We ran rVV10 on W₂Sn₂SSe₇ (P3m1) and found that its energy of formation is -0.19 eV/atom.

When Ca₄PbTe₅ (I4/mmm) (shear strain of +5.4% between the [100] and [001] directions) is calculated with HSE06 (remark: without LO-TO splitting), the top optical phonon is 186 cm-1.

We ran SevenNet-l3i5 (machine-learned potential) on TaAu₃ (I4/mmm) and found that its volume is 17.7 Å³/atom.

When ordered Sn₀.₁Ge₀.₉ (Cm) is calculated with r2SCAN+rVV10 (remark: doubtful: the gap is so narrow that the bands may be crossed or inverted), the calculated band gap is 0.12 eV. Experimentally, Sn0.1Ge0.9 (alloy, Fd-3m) has a smallest direct gap of 0.53 eV (film, 59 nm, 82 K, photovoltage spectroscopy).

When Rb₂AuBi (Cmcm) is calculated with DD-r2SCANH+SOC, the calculated band gap is 1.68 eV.

We ran LDA on Pt2GaSi (P4/mmm) and found that its density of states within about 0.2 eV of the Fermi level is 0.336 states/eV per atom and its mean Fermi velocity is 8.000 10⁵ m/s.

We ran PET-MAD-S 1.6 (machine-learned potential) on Co₃Si (P6₃/mmc) (ε_[0001] = +2.4%, uniaxial) and found that its lowest optical phonon at the zone centre (negative if imaginary) is 77.00 cm⁻¹.

We ran r2SCAN on Sr₂Ag₂Se₃ (C2/m) and found that its energy of formation is -1.37 eV/atom.

We ran PET-OMat-S (machine-learned potential) on ZnHg₃SeTe₃ (R3m) and found that its volume is 33.5 Å³/atom.

We ran PBEsol on RhIn₂ (P4/mmm) (lattice fixed to that of CoIn₂) and found that its lowest optical phonon at the zone centre (negative if imaginary) is 99.58 cm⁻¹.

We ran PET-MAD-S 1.6 (machine-learned potential) on CaMgAu₂In₂ (P-3m1) and found that its volume is 22.2 Å³/atom.

We ran LDA on SbSBr (C2/m) (remark: without LO-TO splitting) and found that its top optical phonon is 304 cm-1.

When ZrIrPdAl (F-43m) is calculated with r2SCAN+D3(BJ)-ATM, the density of states within about 0.2 eV of the Fermi level is 0.523 states/eV per atom, the mean Fermi velocity is 4.842 10⁵ m/s, the Drude plasma energy (mean over directions) is 4.691 eV and the resistivity times mean free path, ρλ (mean over directions) is 12.01 10⁻¹⁶ Ω m².

We ran PBEsol on CaZnO2 (P4/mmm) and found that its volume is 12.1 Å³/atom.

We ran PBEsol on Pb₄MgS₃Se₂ (I4mm) (lattice fixed to that of Pb₄CdS₃Se₂) (remark: without LO-TO splitting) and found that its top optical phonon is 263 cm-1.

When beryllia (Pm-3n) is calculated with LDA, the Poisson's ratio (Hill average) is 0.282, the longitudinal speed of sound in a polycrystal is 11.04 km/s, the transverse speed of sound in a polycrystal is 6.077 km/s and the elastic Debye temperature is 1002 K. Experiment gives BeO (P63mc) a Poisson's ratio of 0.26 (ceramic), a longitudinal speed of sound of 11.5 km/s (ceramic, Thermalox grade, sample density 2.84 g/cm3) and a Debye temperature of 1173 K (approximate). Experiment gives BeO (wurtzite, P63mc) a transverse speed of sound of 7.411 km/s (298 K, Hill average of single-crystal elastic constants, ultrasonic pulse).